First-principles data

rev-vdW-DF2 predicts that Si4C3Ge (space group P3m1) (at 4.5 GPa) has a relative volume variation of -6.046 %.
DFT (PBEsol) gives Ga4SbAs3 (space group P-43m) (on the lattice of In4SbAs3) (remark: doubtful: the k-mesh, or the interpolation on it, may be too coarse) a v_L (polycrystal) of 3.441 km/s, a polycrystalline shear wave velocity of 2.356 km/s and a Debye temperature derived from elastic moduli of 246.4 K.
DFT (PBE) gives NbMo2 (space group I4/mmm) a bulk modulus of 230 GPa.
SevenNet-l3i5 (machine-learned potential) predicts that CsRbGa6 (space group Cm) has a bulk modulus of 28 GPa.
DFT (PBE) predicts that titanium vanadium germanide (TiVGe2) (space group #47) (6 GPa) has a cell volume per atom of 14.7 A^3/atom.
DFT (PBE) predicts that HfCoNiSi2 (space group I-4m2) has a density of states N(E) averaged over approximately E_F ± 0.2 eV of 0.750 states/eV per atom.
rigid-ion Morse (force field) gives rocksalt ZnO (space group #225) (-1% axial strain in the [110] direction) a strain-induced change in total energy of 0.846 meV/atom and a longitudinal stress in uniaxial tension (+) or compression (−) of -3.013 GPa.
As measured, Ga2AlN3 (alloy, P63mc) has a band gap of 4.09 eV (film, photoluminescence peak). HSE06@PBE predicts that Ga2AlN3 (space group P3m1) (P3m1 order with 17% unlike pairs) has a computed E_g of 3.44 eV.
DFT (PBEsol) gives manganese sulfide (MnS) (space group #36) (in the MnSe lattice) a net magnetic moment μ of 0.00 Bohr magnetons per atom.
r2SCAN meta-GGA gives Cd2HgZnS4 (space group P3m1) (-0.8% biaxial strain in the (0001) plane) a cell volume per atom of 23.9 A^3/atom.
HSE06@PBE predicts that AlB2N3 (space group #12) (2 GPa) has a computed smallest direct gap of 4.611 eV.
DFT (PBEsol) gives zirconium tantalum carbide (ZrTa2C3) (space group #12) (+0.75% biaxial strain parallel to (001)) a density of states N(E) averaged over approximately E_F ± 0.4 eV of 0.297 states/eV per atom, a strain-induced change in total energy of 2.288 meV/atom and a mean in-plane stress σ_∥ (positive = tensile) of 4.417 GPa.